According to PBEsol+SOC, Au2CoSn in F-43m has a density of states within about 0.2 eV of the Fermi level of 0.891 states/eV per atom, a largest spin moment on one atom of 1.347 μB and a largest orbital moment on one atom, in size of 0.163 μB.
According to HSE06 hybrid DFT, CdMgZn3O5 in P1 ([010] axis strained uniaxially by +2.4%) has a volume of 12.8 Å³/atom.
According to r2SCAN+SOC, vacancy-ordered double perovskite Cs2HfBr6 in Fm-3m has a volume of 36.7 Å³/atom.
According to PET-OMAD-S (machine-learned potential), Al8GaSi in P1 (remark: doubtful) has a volume of 16.0 Å³/atom.
At the HSE12s+SOC level, Hg2Zn5Te7 in I-4m2 shows a mean electron mass of 0.09 m_e.
According to HSE06 hybrid DFT, MgZn3Se3Te in P3m1 has a computed band gap of 1.62 eV.
At the r2SCAN meta-GGA level, TiAl2 in I41/amd shows a volume of 15.7 Å³/atom. Experimentally, TiAl2 (Cmmm) has a volume of 16.09 Å³/atom (diffraction).
At the GGA-PBEsol level, Ba4GeBr10 in I4/m shows an energy of formation of -2.00 eV/atom.
According to PET-OMat-S (machine-learned potential), Hf3Mn2Ag in P4/mmm has a volume of 17.2 Å³/atom.
At the HSE06 hybrid DFT level, Sc2NbB6 in P6/mmm (+5.4% shear strain between [11-20] and [1-100]) shows a density of states within about 0.2 eV of the Fermi level of 0.137 states/eV per atom.
At the DFT-LDA level, Hf3SnS5Se3 in P3m1 (remark: doubtful: it includes the strain energy of another functional's geometry) shows an energy of formation of -1.31 eV/atom.
According to MACE-MPA-0 (machine-learned potential), Ti2Ta2W2C3 in C2/m has a lowest optical phonon at the zone centre (negative if imaginary) of 95.64 cm⁻¹.
At the MACE-MPA-0 (machine-learned potential) level, Ni7Zn in Fm-3m shows a lowest optical phonon at the zone centre (negative if imaginary) of 123.5 cm⁻¹.
At the MACE-MPA-0 (machine-learned potential) level, BeMg3S2Te2 in R3m shows an energy of formation of -0.98 eV/atom.
According to Stillinger-Weber (force field), Cd6HgS7 in R3m has a shear modulus (Hill average) of 38.70 GPa, a Young's modulus (Hill average) of 96.13 GPa, an elastic constant C11 of 116.8 GPa, an elastic constant C12 of 36.19 GPa, an elastic constant C13 of 32.98 GPa and an elastic constant C33 of 120.9 GPa.
According to r2SCAN meta-GGA, CoNi2Pt3Al6 in Pm has an energy of formation of -0.80 eV/atom.